Simulation summary

* ThFe3Co2 (P6/mmm): r2SCAN+rVV10 mean atomic volume 15 Å³ per atom
* zirconium(IV) selenide (R-3m, No. 166): r2SCAN+rVV10 mean atomic volume 26 Å³ per atom
* magnesium manganese scandium nitride (Mg₃MnScN₄) (P2₁/m, No. 11): r2SCAN mean atomic volume 12 Å³ per atom
* barium ruthenium phosphide (Ba₃RuP₃) (Pnma, No. 62): r2SCAN mean atomic volume 29 Å³ per atom
* Na₄KPI₂ (R-3m, No. 166): r2SCAN mean atomic volume 34 Å³ per atom
* monoclinic copper(II) niobate: r2SCAN mean atomic volume 11 Å³ per atom [measured: volume = 11.35 Å³/atom (diffraction)]
* titanium chromium cobalt silicide (Ti₃CrCo₆Si₂) (P3m1, No. 156): r2SCAN mean atomic volume 12 Å³ per atom
* iridium palladium germanide (Ir₂PdGe) (Cm, No. 8): r2SCAN mean atomic volume 15 Å³ per atom
* ReCN (P-6m2, No. 187): r2SCAN mean atomic volume 9 Å³ per atom
* hafnium zirconium nitride (HfZr₂N₄) (Pnma, No. 62): r2SCAN mean atomic volume 12 Å³ per atom
* Pb2InGaTe5 (I4/mmm): r2SCAN+rVV10 mean atomic volume 36 Å³ per atom
* titanium gallium oxide (Ti₅Ga₃O) (P6₃/mcm, No. 193): r2SCAN mean atomic volume 14 Å³ per atom
* Zn3N2 (P42/nmc), no spin: r2SCAN mean atomic volume 12 Å³ per atom
* hafnium niobium iron antimonide (Hf₃Nb₂Fe₅Sb₅) (Imm2, No. 44): r2SCAN mean atomic volume 18 Å³ per atom
* Rh₂Si₃Bi (P2₁/m, No. 11): r2SCAN mean atomic volume 17 Å³ per atom
* MgScCBr (P6₃mc, No. 186): r2SCAN mean atomic volume 18 Å³ per atom
* sodium tetratungstate (P-1, No. 2): r2SCAN mean atomic volume 14 Å³ per atom
* tin molybdenum oxide (Sn₂MoO₄) (P2₁/c, No. 14): r2SCAN+rVV10 mean atomic volume 16 Å³ per atom
* Cu2WReO6 (R-3): r2SCAN+U mean atomic volume 11 Å³ per atom
* zirconium oxide (Zr₃O₇) (Pmmn, No. 59): r2SCAN+rVV10 mean atomic volume 12 Å³ per atom
* strontium titanium oxide (SrTiO₂) (Cmcm, No. 63): r2SCAN+U mean atomic volume 16 Å³ per atom
* GeTcO4 (I41md): r2SCAN mean atomic volume 10 Å³ per atom
* LiAu6Sn9 (P3m1): r2SCAN mean atomic volume 24 Å³ per atom
* diiridium trioxide (P-1, No. 2): r2SCAN mean atomic volume 11 Å³ per atom